{"formula": "BiSb3SeS2Te3", "sg": "Cm", "xc": "PBE+D3(BJ)", "S–neighbour distance averaged over the 3 closest atoms [Å]": 2.796}
{"formula": "Au2K2GeSe4", "case": "(010) film, about 10 Å thick (on the ordered crystal's own axes), with S for the outermost Se", "xc": "GGA-PBE", "conduction band minimum below the vacuum level [eV]": 3.59}
{"formula": "InB2AlP4", "sg": "Amm2", "xc": "r²SCAN", "lattice parameter a [Å]": 3.539, "unit cell dimension b [Å]": 7.085, "c lattice constant [Å]": 21.52}
{"formula": "monoclinic Ni3Fe4", "sg": "C2/m", "xc": "EAM (force field)", "bulk elastic modulus [GPa]": 199}
{"formula": "tetragonal Ti2SrBaO6", "sg": "I4mm", "xc": "PET-MAD-S 1.6+D3(BJ) (machine-learned potential)", "remark": "doubtful: the cell and its end members may not have kept one structure", "enthalpy of mixing ΔH_mix from the P4mm end members BaTiO3 and SrTiO3 [meV atom⁻¹]": 9.052}
{"formula": "orthorhombic Ta3CN2", "sg": "Imm2", "case": "(010) face, 13.5 Å film", "xc": "GGA-PBE", "computed band gap E_g [eV]": 0.00}
{"formula": "cubic IrNb3", "sg": "Pm-3n", "xc": "GGA-PBEsol", "near-Fermi-level density of states (DOS, window half-width ≈ 0.4 eV) [states/eV per atom]": 0.757}
{"formula": "rhombohedral ordered Zr0.5Ti0.5N", "sg": "R-3m", "case": "(10-10) face, 4.5 Å film", "xc": "GGA-PBEsol", "remark": "doubtful: it includes the strain energy of another functional's geometry", "E_surf [J/m^2]": 3.02}
{"formula": "rhombohedral AlIn4P3As2", "sg": "R3m", "case": "(11-20) face, 4.1 Å film", "xc": "LDA", "average nearest-neighbor distance [Å]": 2.441, "separation of the film's two opposite outermost atomic planes [Å]": 2.835, "minimum interatomic distance [Å]": 2.287}
{"formula": "wurtzite InAs", "case": "(10-10) face, 3.8 Å film", "xc": "LDA", "remark": "doubtful: it includes the strain energy of another functional's geometry", "E_surf [J/m^2]": 0.49, "observed": "InAs (F-43m): surface energy = 0.43 J/m² (single crystal, (110) face, indentation)"}
{"formula": "tetragonal SnSi2CGe2", "sg": "I-4m2", "case": "(100) face, 5.5 Å film", "xc": "WC", "remark": "doubtful: it includes the strain energy of another functional's geometry", "E_surf [J/m^2]": 0.72}
{"formula": "AsI3", "sg": "P-31m", "case": "sheet, 4 layers", "xc": "PBE+D3(BJ)", "average nearest-neighbor distance [Å]": 2.869, "thickness t measured between outermost atomic centres [Å]": 23.88, "average interlayer spacing [Å]": 6.837}
{"formula": "Ti5CN4", "sg": "Immm", "xc": "SevenNet-0 (machine-learned potential)", "lowest zone-center optical phonon frequency (negative if imaginary) [cm⁻¹]": 144.0}
{"formula": "rhombohedral Sn2Rb2O3", "sg": "R-3m", "xc": "MACE-MPA-0 (machine-learned potential)", "volume per atom [A^3/atom]": 25.4, "observed": "volume = 23.07 Å³/atom (diffraction)"}
{"formula": "monoclinic MoSeTe", "sg": "C2/m", "xc": "PET-MAD-S 1.6 (machine-learned potential)", "remark": "doubtful: it includes the strain energy of another functional's geometry", "formation energy [eV per atom]": -0.51}
{"formula": "monoclinic TiMo2NbN4", "sg": "P2/m", "xc": "r²SCAN", "near-Fermi-level density of states (DOS, window half-width ≈ 0.4 eV) [states/eV per atom]": 0.319}
{"formula": "rutile GeO2", "case": "(100) face, 11.0 Å film", "xc": "HSE06@PBE", "computed band gap E_g [eV]": 4.04, "observed": "bulk GeO2 (rutile, P42/mnm): band gap = 4.68 eV (10 K, optical absorption)"}
{"formula": "Mo4S6TeSe", "case": "sheet", "xc": "r²SCAN", "remark": "doubtful", "conduction band minimum below the vacuum level [eV]": 4.43}
{"formula": "fluorite-type CoSi2", "case": "(111) face, 9.2 Å film", "xc": "RPBE", "remark": "doubtful: it includes the strain energy of another functional's geometry", "E_surf [J/m^2]": 1.42}
{"formula": "tetragonal GeSe2", "sg": "I-42d", "xc": "r2SCAN+D3(BJ)", "remark": "doubtful: it includes the strain energy of another functional's geometry", "formation energy [eV per atom]": -0.29, "observed": "GeSe2 (phase not stated): formation enthalpy = -93.2 kJ/mol (298.15 K)"}
{"formula": "tetragonal In2Ag2CsAs3", "sg": "P-4m2", "case": "Sn_In defect, under -0.75% of biaxial strain in the (001) plane, 12.5% Sn", "xc": "GGA-PBEsol", "lattice parameter a [Å]": 4.381, "c lattice constant [Å]": 10.89, "mean dopant-site bond length (CN = 8) [Å]": 2.964, "relative change in volume per atom [%]": 1.113}
{"formula": "cubic Laves phase Pt2Sr", "case": "Ba_Sr defect, 1 in 8", "xc": "r²SCAN", "near-Fermi-level density of states (DOS, window half-width ≈ 0.4 eV) [states/eV per atom]": 0.521}
{"formula": "monoclinic Al5Zn2", "sg": "C2/m", "case": "(100) face, 9.4 Å film", "xc": "SevenNet-0 (machine-learned potential)", "E_surf [J/m^2]": 0.59}
{"formula": "monoclinic Ga2InAs3", "sg": "Cm", "xc": "LDA", "volume per atom [A^3/atom]": 23.9}
{"formula": "monoclinic ZrCdY2O6", "sg": "P2_1/c", "case": "(001) face, 5.8 Å film", "xc": "MACE-MPA-0 (machine-learned potential)", "E_surf [J/m^2]": 1.01}
{"formula": "bcc Ta", "case": "(111) face, 4.7 Å film", "xc": "GGA-PBE", "vacuum work function [eV]": 3.71, "observed": "work function = 4 eV (bcc, single crystal, (111) face, thermionic emission)"}
{"formula": "hexagonal Ni3Mo2P", "sg": "P6_3/mmc", "case": "(10-10) face, 12.2 Å film", "xc": "GGA-PBEsol", "vacuum work function [eV]": 4.83}
{"formula": "211 MAX phase AlZr2C", "case": "Zr_Al⁰ defect, 32-atom cell", "xc": "GGA-PBEsol", "average outward displacement of the defect's nearest neighbors [Å]": 0.014, "greatest distance moved by any host atom [Å]": 0.086}
{"formula": "WMoS3O", "sg": "Amm2", "xc": "r²SCAN", "computed band gap E_g [eV]": 0.00}
{"formula": "trigonal SnTi3S8", "sg": "P-3m1", "xc": "LDA", "remark": "doubtful: it includes the strain energy of another functional's geometry", "formation energy [eV per atom]": -1.23}
{"formula": "orthorhombic Al2B2Sb3P", "sg": "Fmm2", "xc": "MACE-MPA-0 (machine-learned potential)", "volume per atom [A^3/atom]": 21.2}
{"formula": "rhombohedral Al2Ga2InAs5", "sg": "R3m", "case": "(11-20) face, 4.1 Å film", "xc": "GGA-PBE", "E_surf [J/m^2]": 0.45}